First-principles data

At the rVV10 level, rhombohedral GeSc2SeTe3 in #160 (remark: without LO-TO splitting) shows a top zone-centre optical mode of 242 cm⁻¹.
According to LDA, tetragonal LiAgGa2S4 in #121 ((001)-plane biaxial strain: +2.4%, cell clamped out of plane) (remark: without LO-TO splitting) has a top zone-centre optical mode of 407 cm⁻¹.
At the PET-OMAD-S (machine-learned potential) level, rhombohedral Pt3B2 in #167 (remark: without LO-TO splitting) shows a top zone-centre optical mode of 579 cm⁻¹.
At the r²SCAN level, tetragonal ZnPd3 in #139 (remark: without LO-TO splitting) shows a top zone-centre optical mode of 217 cm⁻¹.
According to PET-MAD-S 1.6 (machine-learned potential), rhombohedral ZnInF6 in #148 (strained +5.4% in shear between [0001] and [1-100]) (remark: without LO-TO splitting) has a top zone-centre optical mode of 528 cm⁻¹.
At the SevenNet-l3i5 (machine-learned potential) level, rhombohedral In3Ga2P2Sb3 in #160 (uniaxially strained by +1% along [0001], zero transverse strain) (remark: without LO-TO splitting) shows a top zone-centre optical mode of 310 cm⁻¹.
According to r²SCAN, Cd2SnSiSb4 in I-42m (remark: without LO-TO splitting) has a top zone-centre optical mode of 335 cm⁻¹.
When BaSi2 (orthorhombic, Pnma) is measured, the highest zone-centre phonon is 486 cm⁻¹ (film, Raman microscopy). At the PBEsol level, cubic BaSi2 in #212 (remark: without LO-TO splitting) shows a top zone-centre optical mode of 369 cm⁻¹.
At the HSE06 level, cubic ZrPtPdIn in #216 (remark: without LO-TO splitting) shows a top zone-centre optical mode of 169 cm⁻¹.
At the PBEsol level, CdTa3B8 in P6/mmm (remark: without LO-TO splitting) shows a top zone-centre optical mode of 849 cm⁻¹.
At the GFN1-xTB (tight binding) level, trigonal WSi5C6 in #156 (remark: without LO-TO splitting) shows a top zone-centre optical mode of 785 cm⁻¹.
According to PBEsol, trigonal ordered PbS0.8Te0.2 in #156 (remark: without LO-TO splitting) has a top zone-centre optical mode of 238 cm⁻¹.
According to AM05, L12 PtCu3 (remark: without LO-TO splitting) has a top zone-centre optical mode of 252 cm⁻¹.
At the PET-OMAD-S (machine-learned potential) level, tetragonal Pt5Au in #123 (pressure: 15 GPa) (remark: without LO-TO splitting) shows a top zone-centre optical mode of 217 cm⁻¹.
At the r²SCAN level, monoclinic Hg6S5Se in #12 (remark: without LO-TO splitting) shows a top zone-centre optical mode of 229 cm⁻¹.
At the PBEsol level, Ca2WSe5 in C2 (remark: without LO-TO splitting) shows a top zone-centre optical mode of 301 cm⁻¹.
At the PBEsol level, tetragonal BaTiN2 in #129 (remark: without LO-TO splitting) shows a top zone-centre optical mode of 786 cm⁻¹.
According to PBEsol, tetragonal Au2MgSiTe4 in #82 (remark: without LO-TO splitting) has a top zone-centre optical mode of 326 cm⁻¹.
According to PBEsol, trigonal CdHg2ZnTe4 in #156 (remark: without LO-TO splitting) has a top zone-centre optical mode of 176 cm⁻¹.
At the SevenNet-0 (machine-learned potential) level, orthorhombic Zr2Zn3Si in #25 (remark: without LO-TO splitting) shows a top zone-centre optical mode of 347 cm⁻¹.
When AgBr (Fm-3m) is measured, the highest zone-centre phonon is 79 cm⁻¹ (290 K, far-infrared reflection). At the r²SCAN level, AgBr in P42/mnm (remark: without LO-TO splitting) shows a top zone-centre optical mode of 154 cm⁻¹.
At the LDA level, SrCa2SSe2 in Immm (-3.6% biaxial strain in the (001) plane, other dimensions held) (remark: without LO-TO splitting) shows a top zone-centre optical mode of 290 cm⁻¹.
According to PBEsol, hexagonal InPbSb in #186 (remark: without LO-TO splitting) has a top zone-centre optical mode of 122 cm⁻¹.
At the HSE06 level, cubic ScAgCd2 in #225 (remark: without LO-TO splitting) shows a top zone-centre optical mode of 208 cm⁻¹.
According to r²SCAN, triclinic ordered Lu2Se2.5S0.5 in #2 (at the lattice parameters of Y4Se5S) (remark: without LO-TO splitting) has a top zone-centre optical mode of 248 cm⁻¹.
At the HSE06+D3 level, trigonal Na2TeI6 in #162 (at the lattice parameters of Ag2TeI6) (remark: without LO-TO splitting) shows a top zone-centre optical mode of 190 cm⁻¹.
At the HSE06 level, tetragonal RbMg4P2As in #123 (+1.2% strain applied along the [100] axis) (remark: without LO-TO splitting) shows a top zone-centre optical mode of 355 cm⁻¹.
At the PBEsol level, HgZn4Te5 in P3m1 (remark: without LO-TO splitting) shows a top zone-centre optical mode of 199 cm⁻¹.
According to SevenNet-0 (machine-learned potential), cubic Mg6TiO8 in #225 (-1.5% strain applied along the [001] axis) (remark: without LO-TO splitting) has a top zone-centre optical mode of 614 cm⁻¹.
According to PBEsol, monoclinic La2AgIn3 in #8 (remark: without LO-TO splitting) has a top zone-centre optical mode of 161 cm⁻¹.
At the EAM (force field) level, tetragonal Ti4PtAg in #123 (remark: doubtful: it relaxed to a cell whose proportions differ from the given one's by over 8%; without LO-TO splitting) shows a top zone-centre optical mode of 262 cm⁻¹.
In the lab, unstrained TaS2 (2H, P63/mmc) shows a highest zone-centre phonon of 404 cm⁻¹ (single crystal, 300 K, Raman spectroscopy). According to rev-vdW-DF2, 2H-TaS2 in P63/mmc (+1.5% uniaxial strain along [1-100]) (remark: without LO-TO splitting) has a top zone-centre optical mode of 394 cm⁻¹.